DFT results

LuCoTeSe (space group P3m1) by PET-OMat-S (machine-learned potential) (remark: doubtful: it relaxed to a cell whose proportions differ from the given one's by over 8%) -> E_f -0.80 eV per atom
W2S3Se (space group P3m1) by LDA (remark: doubtful: it includes the strain energy of another functional's geometry) -> E_f -0.90 eV per atom
manganese mercury silicide Mn2HgSi (space group P4/mmm) by r²SCAN (remark: doubtful: it includes the strain energy of another functional's geometry) -> E_f 0.04 eV per atom
Hf2NbCN2 (space group Imm2) by LAK (remark: doubtful: it includes the strain energy of another functional's geometry) -> E_f -1.42 eV per atom
scandium nickel telluride Sc6NiTe2 (space group P-62m) by LDA -> E_f -0.77 eV per atom
hafnium titanium oxide HfTiO4 (space group P2_1/c) by r²SCAN -> E_f -3.52 eV per atom [experimental value: HfTiO4 (orthorhombic alpha-PbO2 type, disordered, Pbcn): formation enthalpy -2034 kJ/mol, or -3.513 eV/atom (powder, 298 K, oxide-melt solution calorimetry with tabulated oxide enthalpies)]
sodium lithium telluride NaLiTe2 (space group P6_3/mmc) by PBEsol -> E_f -0.65 eV per atom
calcium niobium tin oxide Ca2NbSnO6 (space group Pmm2) by PBE -> E_f -2.42 eV per atom
Nb2CTi (space group R-3m) by r²SCAN -> E_f -0.39 eV per atom
PbGe2SeTe2 (space group P3m1) by MACE-MPA-0 (machine-learned potential) -> E_f -0.24 eV per atom
molybdenum carbide MoC (space group P6_3/mmc) by LDA (remark: doubtful: it includes the strain energy of another functional's geometry) -> E_f 0.00 eV per atom [experimental value: MoC (phase not stated): formation enthalpy -2 kcal/mol, or -0.0434 eV/atom (298 K)]
scandium gallium aluminum oxide ScGa2AlO6 (space group R3) by MACE-MPA-0+D3(BJ) (machine-learned potential) -> E_f -2.76 eV per atom
Hf3Zr2Se6Te4 (space group P3m1) by vdW-DF (remark: doubtful: it includes the strain energy of another functional's geometry) -> E_f -1.13 eV per atom
tantalum niobium nitride TaNb3N4 (space group Pmm2) by PBEsol (remark: doubtful: it includes the strain energy of another functional's geometry) -> E_f -1.41 eV per atom
tungsten molybdenum nitride WMoN2 (space group P6_3/mmc) by AM05 -> E_f -0.69 eV per atom
Cr3Mn3Ni16Si7 (space group P1) by PBE -> E_f -0.40 eV per atom